Simulation summary

| crystal | symmetry | case | method | remark | result | expt. |
|---|---|---|---|---|---|---|
| Ga₂Fe₆B | P6̄2m, hexagonal | - | r²SCAN | - | bulk modulus B 161 GPa | - |
| LaBiOS2 | P21/m | - | r2SCAN+rVV10 | - | density 6.22 g/cm³; E_hull (compound itself excluded from the hull) -6 meV atom⁻¹; cohesion energy 5.14 eV atom⁻¹ | - |
| (131)-oriented zirconium digermanide surface | Cmcm, orthorhombic | - | GGA-PBEsol | - | workfunction 4.3 eV | - |
| (0001)-oriented ilmenite-type MnNiO₃ surface | - | - | r2SCAN+U | - | specific surface energy 1.1 J/m2 | - |
| Cs4SeBr2 | I41/amd | - | r2SCAN+rVV10 | - | calculated electronic band gap 2.0 eV | - |
| palmierite-type strontium phosphate | - | - | the study of doping limits (r2SCAN, against HSE06's band edges) | - | n-type doping limit below the CBM 2.15 eV; VBM-referenced Fermi energy at the hole-doping limit 1.00 eV | - |
| Bi₂Ca₄O₉ | P3̄c1, trigonal | - | a fit to the RPA's screening (on r2SCAN's bands) | - | range-separation parameter of the model dielectric function 1.36 Å⁻¹ | - |
| HfIn₁₆Pb₇O₄₀ | Fmm2, orthorhombic | - | HSE | - | calculated Eg (with SOC) 1.82 eV | - |
| Tm₂BaS₄ | Pnma, orthorhombic | - | HSE | 4f levels left out | calculated electronic band gap 2.6 eV | - |
| BiGd₃O₄Br₄ | Amm2, orthorhombic | - | r²SCAN | - | E_form -2.7 eV atom⁻¹ | - |
| (101̄)-oriented Cd₃PdBa₃ surface | C2/m, monoclinic | - | r²SCAN | - | specific surface energy 0.5 J/m2 | - |
| Ti₁₁Li₇O₂₄ | C2/m, monoclinic | - | r²SCAN | - | largest local moment 0.34 μB; saturation magnetization 0.00 T; unsigned degree of spin polarisation at EF 4 % | - |
| barium hexafluorogermanate | R3̄m, rhombohedral | - | r2SCAN+U | - | density 4.87 g/cm³; E_hull (compound itself excluded from the hull) -123 meV atom⁻¹ | density = 4.56 g/cm³ |
| GaBiS₃ | Ama2, orthorhombic | neutral missing S atom (V_S), S-rich regime | HSE06+D3 | - | defect formation energy 2.2 eV | - |
| TiPmSbO₆ | P312, trigonal | - | r²SCAN | 4f moments left out | net spin moment 0.0 μ_B/atom | - |
| RuMgLaBaO₆ | I4̄, tetragonal | - | r²SCAN | - | density 6.53 g/cm³; E_hull (compound itself excluded from the hull) 14 meV atom⁻¹; cohesion energy 5.76 eV atom⁻¹ | - |
| (101̄1)-oriented Hf₅K₄O₁₂ surface | P3̄m1, trigonal | - | r²SCAN | - | specific surface energy 1.0 J/m2 | - |
| (123)-oriented Ga₈Ag₃Y₃ surface | Immm, orthorhombic | - | r²SCAN | - | specific surface energy 1.0 J/m2 | - |
| FeSi31B16P16 | C2 | - | r²SCAN | - | bulk modulus B 126 GPa | - |
| TiNi2Cu | Pmmn | - | r²SCAN | - | density 8.07 g/cm³; E_hull (compound itself excluded from the hull) 23 meV atom⁻¹; cohesion energy 4.78 eV atom⁻¹; density of states at the Fermi energy 0.51 per eV per atom | - |
| Nb₂NiMg₂O₈ | C2/c, monoclinic | - | r²SCAN | - | G 72 GPa; modulus of elasticity in tension 188 GPa | - |
| Ga₃Hf₂ | Fdd2, orthorhombic | - | r²SCAN | - | average volume per atom 17 A^3/atom | volume = 17.53 Å³/atom (diffraction) |
| GaCd₂AgSe₄ | I4̄2m, tetragonal | - | r2SCAN+rVV10 | - | density 5.65 g/cm³; cohesion energy 3.08 eV atom⁻¹ | GaCd2AgSe4 (orthorhombic wurtzite superstructure): density = 5.763 g/cm³ (calculated from lattice parameters) |
| GaAg₈La₇O₁₆ | Cm, monoclinic | - | B3LYP | - | average volume per atom 19 A^3/atom | - |
| CoV₅ | Cmmm, orthorhombic | dilute solid solution of antimony | r²SCAN | - | dilute heat of solution of Sb -0.22 eV; solution energy of Sb at the solubility limit 0.90 eV; relaxation volume of the Sb solute 12.4 Å³ | - |
| CuGeAsTe | Pmn2₁, orthorhombic | - | HSE | - | calculated electronic band gap 0.0 eV | - |
| (102)-oriented Ni₂ThGe₂ surface | I4/mmm, tetragonal | nonmagnetic calculation | r²SCAN | - | specific surface energy 1.4 J/m2 | - |
| CoLa₈BaSi₆O₂₆ | P3, trigonal | interstitial Cu atom (Cuᵢ) | r2SCAN+U | with the framework broken | binding energy of a single interstitial Cu atom -2.16 eV | - |
| (010)-oriented Ti₅Sb₃ surface | Pnma, orthorhombic | - | r2SCAN+rVV10 | - | specific surface energy 1.2 J/m2 | - |
| (213)-oriented cadmium iodide surface | I4̄2d, tetragonal | - | r2SCAN+rVV10 | - | specific surface energy 0.3 J/m2 | - |
| ordered In₀.₅GaAl₀.₅O₃ | C2/c, monoclinic | - | HSE | - | calculated direct band gap 3.86 eV; calculated Eg (with SOC) 3.82 eV | - |
| (001)-oriented Hf₈ON₂ surface | C2/m, monoclinic | - | r2SCAN+rVV10 | - | workfunction 4.0 eV | - |